Computed values

Within SevenNet-l3i5 (machine-learned potential), K₂TaNbS₆ in P4/mmm, No. 123 (remark: without LO-TO splitting) is found to have a highest zone-center phonon of 390 cm-1. KCdSb in P4/nmm, No. 129 (+2% biaxial strain parallel to (001)) was studied in DFT (PBEsol), where its volume equals 32 Å³/atom. Within PW91, Cs₄SnS₄ in P4̄3m, No. 215 (under uniaxial strain of +1.5% in the [110] direction, other dimensions fixed) is found to have a theoretical smallest direct gap of 2.060 eV. Within DFT (PBE), germanium is found to have an energy relative to the lonsdaleite structure of -16.60 meV/atom. Within DFT (PBE), Li₂Si in R3̄m, No. 166 (under uniaxial strain of -2% in the [0001] direction) is found to have a volume of 17 Å³/atom. Measurements on HfO2 (P21/c) find a volume of 11.53 Å³/atom (diffraction). Within DFT (PBE), t-hafnium dioxide is found to have a volume of 11 Å³/atom. 2H-SnS2 in P-3m1 (-1.6% biaxial strain in the (0001) plane) was studied in DFT-LDA, where its volume equals 21 Å³/atom. Within DFT (PBEsol), BAlAsSb in Pmm2 (+1% uniaxial strain along [010]) is found to have a volume of 21 Å³/atom.